Computed values

## WMoS4 (space group P-6m2), -1% biaxial strain in the (0001) plane
GFN1-xTB (tight binding) results
remark: doubtful: it relaxed to a cell whose proportions differ from the given one's by over 8%
ΔE vs. the undeformed cell: 2.340 meV atom⁻¹
average in-plane stress (tensile positive): -2.212 GPa

## Ag3Al5 (space group P4/mmm, tetragonal), under biaxial strain of +3% in the (001) plane, other dimensions fixed
WC results
computed VBM–CBM gap: 0.00 eV

## rock-salt TiN (space group Fm-3m)
rVV10 results
average volume per atom: 9.8 Å³ per atom
experiment: volume = 9.51 Å³/atom (diffraction)

## Mg2HfSnO6 (space group Fm-3m), at 4.5 GPa
r2SCAN meta-GGA results
average volume per atom: 12.6 Å³ per atom

## TiGa3N4 (space group Pm-3m, cubic)
DFT (PBE) results
average volume per atom: 10.0 Å³ per atom

## CuCr2S4 (space group Fd-3m), started as Fd-3m
DFT (PBEsol) results
remark: doubtful: it includes the strain energy of another functional's geometry
relative energy vs. the I41/amd polymorph: 0.02 meV atom⁻¹

## LuPO4 (space group P6222, hexagonal)
DFT (PBE) results
conduction-band effective mass: 0.53 m0

## SnWS3Se (space group P3m1, trigonal)
HSE06 hybrid DFT results
remark: doubtful: the step to a band edge, which was taken from another method's bands, may not hold here
computed smallest direct gap: 1.743 eV

## ordered Sn0.5Si0.125Ge0.375 (space group P3m1, trigonal)
DFT (PBE) results
average volume per atom: 29.6 Å³ per atom

## FePd9 (space group P-6m2), on the lattice of FeCo9
DFT (PBE) results
computed VBM–CBM gap: 0.00 eV

## TiNbCuAl5 (space group P4/mmm, tetragonal), -2% (001) biaxial strain
PET-MAD-S 1.6 (machine-learned potential) results
average volume per atom: 14.9 Å³ per atom

## KSc2AgO4 (space group C2/m), +1.5% uniaxial strain along [100]
DFT (PBEsol) results
unit-cell parameter a: 12.65 Å
b-axis length: 3.199 Å
c-axis length: 5.535 Å
calculated density: 4.714 g/cm³
⟨dNN⟩: 2.131 Å
minimum first-shell distance around Ag: 2.213 Å